{"compound": "TaN", "space_group": "P63/mmc", "method": "optB86b-vdW", "frequency of the lowest Γ-point optical mode (negative values denote imaginary frequencies) [cm-1]": 118.3}
{"compound": "fluorite CaF₂", "system": "ε_biax = +0.5% in the (111) plane", "experiment": "unstrained CaF2 (fluorite, Fm-3m): electronic permittivity = 2.05 (300 K, FT-IR reflectivity and transmittance with Lorentz fit)", "method": "DFT (r2SCAN)", "frequency of the lowest Γ-point optical mode (negative values denote imaginary frequencies) [cm-1]": 254.3, "mean high-frequency relative permittivity": 2.189}
{"compound": "Ni3Mn", "space_group": "Pm-3m", "system": "on the lattice of Be3Mn", "method": "DFT (PBEsol)", "frequency of the lowest Γ-point optical mode (negative values denote imaginary frequencies) [cm-1]": 322.5}
{"compound": "413 MAX phase AlN₃Ti₄", "system": "ε_biax = +2% in the (0001) plane", "method": "DFT (PBEsol)", "frequency of the lowest Γ-point optical mode (negative values denote imaginary frequencies) [cm-1]": 68.08}